Computed values

MACE-MPA-0 (machine-learned potential) run on hexagonal Rb3As, (0001)-plane biaxial strain: -1% finished: lowest optical phonon frequency at Γ (imaginary shown as negative) = 35.73 cm-1
r2SCAN run on monoclinic NbTiSi4 (space group C2/m, no. 12), (001)-plane biaxial strain: +0.75% finished: maximum first-shell Si–neighbour separation r_max = 2.867 Å, out-of-plane strain normal to (001) = -0.464 %
PBEsol run on wurtzite CdO finished: bulk modulus K = 103 GPa; vs measured: CdO (Fm-3m): bulk modulus = 147 GPa (powder, high-pressure X-ray diffraction)
PBE+D3(BJ) run on TaMoSSe3 (space group P3m1), +1% biaxial strain in the (0001) plane finished: density of states within about 0.2 eV of the Fermi energy = 0.445 states/eV per atom, elastic strain energy = 2.493 meV/atom, ⟨σ∥⟩ (tension positive) = 2.185 GPa
HSE06 run on monoclinic Hf4S5Se3 (space group Cm, no. 8), under 4 GPa (remark: doubtful: the step to a band edge, which was taken from another method's bands, may not hold here) finished: computed electronic band gap = 0.88 eV
LDA run on BiSbI6, 2D form, uniaxial Δa/a0 = +2% at fixed transverse dimensions, with a the shortest lattice vector finished: electron band mass = 0.33 m_0
PET-MAD-S 1.6 (machine-learned potential) run on rhombohedral RuIrSi4 (space group R-3m, no. 166), (0001)-plane biaxial strain: +0.5% (remark: doubtful: it relaxed to a cell whose proportions differ from the given one's by over 8%) finished: mean atomic volume = 15.3 Å³/atom
PBEsol run on Hf2Ag (space group I4/mmm) finished: lattice parameter a = 3.178 Å, unit-cell parameter c = 11.84 Å, D_calc = 12.92 g cm⁻³, avg. NN distance rNN = 2.974 Å, shortest Ag–X distance (X in the first shell) = 2.974 Å, maximum first-shell Ag–neighbour separation r_max = 3.178 Å
r2SCAN run on tetragonal SnTiSe4 (space group I-4, no. 82) finished: D_calc = 4.394 g cm⁻³, avg. NN distance rNN = 2.427 Å, lattice parameter a = 5.860 Å, unit-cell parameter c = 10.62 Å, mean distance d_avg of the 4 nearest atoms from the Ti site = 2.402 Å
r2SCAN run on monoclinic TiSi2O6 (space group C2, no. 5) finished: computed electronic band gap = 4.77 eV
HSE06@PBE run on orthorhombic SnGeO4 (space group Cmmm, no. 65), uniaxially strained by +0.8% along [100] finished: computed electronic band gap = 2.29 eV
PET-OMAD-S (machine-learned potential) run on hexagonal BaAlBO3F2 (space group P-62c, no. 190), (0001)-plane biaxial strain: -1% finished: mean atomic volume = 11.8 Å³/atom; vs measured: unstrained BaAlBO3F2 (P63/m): volume = 12.12 Å³/atom (diffraction)
PBEsol run on orthorhombic Mn2SeTe (space group C222, no. 21), uniaxially strained by -2% along [001] finished: mean atomic volume = 25.5 Å³/atom
PBEsol run on monoclinic WMo3S3Te5 (space group Pm, no. 6), (001)-plane biaxial strain: -1.6% finished: computed minimum direct band gap = 0.990 eV
SevenNet-l3i5 (machine-learned potential) run on EuNi2As2 (space group I4/mmm), +1.6% biaxial strain in the (001) plane finished: elastic strain energy = 2.611 meV/atom, ⟨σ∥⟩ (tension positive) = 1.567 GPa
LDA run on rhombohedral MgAg4Cd2Sn (space group R-3m, no. 166) finished: ΔEf = -0.10 eV atom⁻¹